Calculated properties

r2SCANh run on tetragonal Se4SiZn2 (I-42m) finished: volume = 24 Å³ per atom
r2SCAN+rVV10 run on tetragonal AgCs3F6 (I4/mmm) finished: volume = 21 Å³ per atom
r2SCAN run on monoclinic BGdIr5Mg3 (P2/m) finished: volume = 15 Å³ per atom
r2SCAN+U run on cubic perovskite KO3U finished: volume = 16 Å³ per atom
PBE run on rhombohedral Cu4Mn3O8 (R-3m) finished: volume = 11 Å³ per atom
r2SCAN run on BaUO3 (Pm-3m) finished: volume = 18 Å³ per atom
r2SCAN run on Sc8Ru5Si3 (Pm-3m) finished: volume = 17 Å³ per atom
r2SCAN run on hexagonal HLaTe (P-6m2) finished: volume = 23 Å³ per atom
r2SCAN+U run on tetragonal Li2MnO4Si (I-4) finished: volume = 11 Å³ per atom [measured: Li2MnO4Si (Pmn21): volume = 10.52 Å³/atom (295 K, diffraction)]
r2SCAN+rVV10 run on orthorhombic AsMn4RbSe3 (Cmcm) finished: volume = 27 Å³ per atom
r2SCAN+U+rVV10 run on Rb2MnCl4 (I4/mmm) finished: volume = 29 Å³ per atom [measured: volume = 29.40 Å³/atom (diffraction)]
r2SCAN run on orthorhombic MnS2Zn (Pmc2_1) finished: volume = 20 Å³ per atom
r2SCAN run on hexagonal AgLi2P (P6_3/mmc) finished: volume = 16 Å³ per atom
PBE run on cubic InOPr3 (Pm-3m) finished: volume = 26 Å³ per atom [measured: volume = 24.73 Å³/atom (120 K, diffraction)]
PBEsol run on hexagonal SeTi (P6_3/mmc) finished: volume = 16 Å³ per atom [measured: volume = 17.06 Å³/atom (diffraction)]
r2SCAN+rVV10 run on cubic Cs2F6Zr (Fm-3m) finished: volume = 21 Å³ per atom [measured: Cs2F6Zr (P-3m1): volume = 19.81 Å³/atom (diffraction)]